Simulation summary

crystal  space group  system  functional  result  experimental value
rock-salt ZrC  -  Cd(Zr) center, 25% Cd  r²SCAN  length of lattice vector a 4.734 Å; mean distance between the dopant and its 6 nearest neighbours 2.367 Å; relative change in mean atomic volume 1.456 %  -
S3 Se2 Te1 Zr3  P3m1, no. 156  P(Se) center (site 2 of 2), 7.14% P  r2SCAN+D3(BJ)  length of lattice vector a 3.748 Å; c 18.40 Å; mean distance between the dopant and its 3 nearest neighbours 2.508 Å; relative change in mean atomic volume -0.190 %  -
WMoS2Te2  Pm  -  r2SCAN+rVV10  length of lattice vector a 5.768 Å; unit cell dimension b 3.348 Å; c 13.70 Å; density 7.522 g/cc; mean distance to the closest neighbouring atom 2.510 Å; lattice angle β of the conventional cell 90.05 °  -
Al4 Cu1 Mo1  I4/mmm, no. 139  In(Al) center, 1 in 16  r²SCAN  length of lattice vector a 6.211 Å; c 5.535 Å; mean distance between the dopant and its 10 nearest neighbours 2.898 Å; relative change in mean atomic volume 1.612 %  -
RbCoBiCl6  P312  -  HSE  length of lattice vector a 6.792 Å; c 7.311 Å; density 3.218 g/cc; mean distance to the closest neighbouring atom 2.600 Å; shortest interatomic distance 2.478 Å  -
Mo2 N6 Ta1 W3  P3m1, no. 156  Cr(Mo) center (site 1 of 2), 25% Cr  GGA-PBEsol  length of lattice vector a 2.960 Å; c 18.44 Å; mean distance between the dopant and its 4 nearest neighbours 1.841 Å; relative change in mean atomic volume -0.700 %  -
Al2 In1 N4 Sc1  Pmm2, no. 25  -  r²SCAN  length of lattice vector a 3.021 Å; unit cell dimension b 4.406 Å; c 6.122 Å  -
Fe3 S4 Tl2  Ibam, no. 72  Zn(Tl) center, 25% Zn  GGA-PBEsol  length of lattice vector a 5.029 Å; unit cell dimension b 10.09 Å; c 13.15 Å; mean distance between the dopant and its 18 nearest neighbours 3.466 Å; relative change in mean atomic volume 0.867 %  -
Ag1 Al1 O2  Pna21, no. 33  Rh(Ag) center, 1 in 8  r²SCAN  length of lattice vector a 5.356 Å; unit cell dimension b 7.003 Å; c 5.398 Å; mean distance between the dopant and its 4 nearest neighbours 2.359 Å; relative change in mean atomic volume -0.606 %  -
Ag1 Al6  R-3m, no. 166  -  r²SCAN  length of lattice vector a 2.853 Å; c 47.95 Å  -
ilmenite-type CaSnO3  -  Se(O) center, 1 in 24  HSE  length of lattice vector a 5.541 Å; c 15.59 Å; mean distance between the dopant and its 4 nearest neighbours 2.593 Å; relative change in mean atomic volume 3.634 %  -
Ca2 O4 Sn1  Pbam, no. 55  -  HSE  length of lattice vector a 5.737 Å; unit cell dimension b 9.741 Å; c 3.260 Å; density 4.792 g/cc; mean distance to the closest neighbouring atom 2.149 Å; shortest interatomic distance 2.023 Å  a = 5.75, b = 9.699, c = 3.266 Å (orthorhombic Pb2PtO4-type, powder XRD, on the paper's own axes)
Ag1 Ga4 In1 Te8  C2, no. 5  -  r²SCAN  length of lattice vector a 8.736 Å; unit cell dimension b 11.89 Å; c 8.742 Å; lattice angle β of the conventional cell 90.26 °  -
As1 Bi1 Sr2 Zn1  P-1, no. 2  Cs(Sr) center (3-fold site), 1 in 12  r²SCAN  length of lattice vector a 4.507 Å; unit cell dimension b 7.729 Å; c 9.834 Å; mean distance between the dopant and its 3 nearest neighbours 3.416 Å; relative change in mean atomic volume 2.443 %  -
C4 Nb1 Sc1 Zr2  Imma, no. 74  -  r²SCAN  length of lattice vector a 6.554 Å; unit cell dimension b 9.241 Å; c 6.549 Å; density 6.168 g/cc; mean distance to the closest neighbouring atom 2.308 Å; mean separation ⟨d⟩ between zirconium and its 6 closest neighbors 2.312 Å  -
Al4 Co1 Ru3  I4/mmm, no. 139  -  r²SCAN  length of lattice vector a 4.163 Å; c 11.83 Å; density 7.612 g/cc; mean distance to the closest neighbouring atom 2.544 Å; shortest interatomic distance 2.537 Å  -